Task: estimate the DFT-LDA result for triclinic ordered Sn₁.₅Ge₁.₅Cl₈ [P1, #1] (+4.5% [100] uniaxial strain).
Answer: orientationally averaged effective hole mass (harmonic average) 1.218 m₀

Q: What does r²SCAN+D4 give for C5H5FIN [P21/m] (remark: doubtful)?
A: The orientationally averaged effective hole mass (harmonic average) is 2.433 m₀.

Q: What does GGA-PBEsol give for trigonal BaSrPt₂O₆ [P3m1, #156]?
A: The orientationally averaged effective hole mass (harmonic average) is 2.310 m₀.

Q: What does r²SCAN give for rhombohedral Mg₇Se₅Te₂ [R3m, #160] (+2% [112̄0] uniaxial strain)?
A: The orientationally averaged effective hole mass (harmonic average) is 0.555 m₀, the energy relative to the unstrained structure is 1.568 meV atom⁻¹ and the axial stress under uniaxial loading (tensile positive) is 0.891 GPa.

Q: What does r²SCAN give for monoclinic potassium tetratitanate [C2/m, #12] (+1.2% [010] uniaxial strain)?
A: The orientationally averaged effective hole mass (harmonic average) is 4.790 m₀, the energy relative to the unstrained structure is 1.080 meV atom⁻¹ and the axial stress under uniaxial loading (tensile positive) is 2.161 GPa.

Q: What does GGA-PBEsol give for CdZn4S2Se3 [R3m] (+2.4% biaxial strain in the (0001) plane, other dimensions held)?
A: The orientationally averaged effective hole mass (harmonic average) is 0.243 m₀, the energy relative to the unstrained structure is 10.83 meV atom⁻¹ and the half-trace of the in-plane stress tensor (compression negative) is 3.323 GPa.

Q: What does rVV10 give for monoclinic acetonitrile [P2₁/c, #14] (at 1.5 gigapascals) (remark: doubtful)?
A: The orientationally averaged effective hole mass (harmonic average) is 3.594 m₀.

Q: What does r²SCAN give for Rb3TcO4 [I-42m] (remark: doubtful)?
A: The orientationally averaged effective hole mass (harmonic average) is 5.766 m₀.

Q: What does HSE give for cadmium dolomite (MgCdC₂O₆) (remark: doubtful)?
A: The orientationally averaged effective hole mass (harmonic average) is 2.735 m₀.

Task: estimate the r²SCAN result for tetragonal ordered Hf₀.₇₅Ti₀.₂₅O₂ [P4̄m2, #115] (remark: doubtful).
Answer: orientationally averaged effective hole mass (harmonic average) 1.232 m₀

Task: estimate the SCAN+rVV10 result for C34H24Te2 [C2/c].
Answer: orientationally averaged effective hole mass (harmonic average) 1.105 m₀

Task: estimate the DFT-LDA result for monoclinic C₁₃H₁₀N₄O₅ [C2, #5] (at 1.5 gigapascals).
Answer: orientationally averaged effective hole mass (harmonic average) 2.670 m₀

Q: What does vdW-DF give for LiCa2AgCl6 [R3]?
A: The orientationally averaged effective hole mass (harmonic average) is 3.561 m₀.

Task: estimate the DFT-LDA result for monoclinic Na₂YBiO₄ [P2/m, #10].
Answer: orientationally averaged effective hole mass (harmonic average) 1.006 m₀

Q: What does SCAN+rVV10 give for LaFBr2 [R3m] (on the lattice of LaFI2)?
A: The orientationally averaged effective hole mass (harmonic average) is 2.219 m₀.

Q: What does r²SCAN give for rhombohedral LuWN₃ [R3c, #161] (remark: doubtful)?
A: The orientationally averaged effective hole mass (harmonic average) is 0.968 m₀.

Task: estimate the GGA-PBEsol result for Al2TeO6 [P-31m].
Answer: orientationally averaged effective hole mass (harmonic average) 0.827 m₀, Voigt–Reuss–Hill shear modulus 162.7 GPa, Young's modulus E in the Hill approximation 396.5 GPa, second-order elastic constant C11 428.1 GPa and second-order elastic constant C12 123.3 GPa

Task: estimate the r²SCAN result for 2H-copper aluminum oxide (remark: doubtful).
Answer: orientationally averaged effective hole mass (harmonic average) 5.005 m₀
As measured, CuAlO2 (delafossite 3R, R-3m) has a hole mass of 0.9 m_e (single crystal, in the basal plane, 300 K, ARPES).

Task: estimate the r²SCAN result for Pb4S3Te [C2/m] (+1.5% uniaxial strain along [100], other dimensions held).
Answer: orientationally averaged effective hole mass (harmonic average) 0.165 m₀

Q: What does r²SCAN+D3(BJ)-ATM give for monoclinic In₂Si₂S₅O [Cm, #8]?
A: The orientationally averaged effective hole mass (harmonic average) is 0.745 m₀.

Q: What does r²SCAN give for rhombohedral YSiO [R3̄m, #166]?
A: The orientationally averaged effective hole mass (harmonic average) is 0.781 m₀ and the 50th-percentile optical transition energy is 4.080 eV.

Q: What does SOGGA11 give for trigonal Sr₃MgFe₂O₉ [P3̄m1, #164] (-3% equibiaxial strain in (0001))?
A: The orientationally averaged effective hole mass (harmonic average) is 1.297 m₀ and the largest single-site spin moment (m_max) is 2.142 Bohr magnetons.

Task: estimate the r²SCAN result for tetragonal MgTl₂CdF₆ [P4/mmm, #123] (at 6 gigapascals) (remark: doubtful).
Answer: orientationally averaged effective hole mass (harmonic average) 0.855 m₀

Q: What does r²SCAN+D3(BJ) give for monoclinic SiIBr₂ [C2/m, #12] (lattice parameters set to GeIBr₂ values)?
A: The orientationally averaged effective hole mass (harmonic average) is 1.751 m₀.